strontium titanium oxide (R3c, rhombohedral)
functional: PBEsol
average volume per atom: 11.8 Å^3/atom
observed: SrTiO3 (Pm-3m): volume = 11.85 Å³/atom (diffraction)

Ga4InAlP2Sb4 (Cm, monoclinic)
functional: LDA
density of electronic states g(E) within roughly 0.4 eV on either side of the Fermi level: 0.080 states/eV per atom

Sn2AuInCu2 (P-4m2, tetragonal)
functional: SevenNet-l3i5 (machine-learned potential)
remark: without LO-TO splitting
highest optical phonon frequency at Γ: 148 cm-1

AlRbSe2 (I4/mcm, tetragonal)
functional: optB88-vdW
formation energy: -1.32 eV atom⁻¹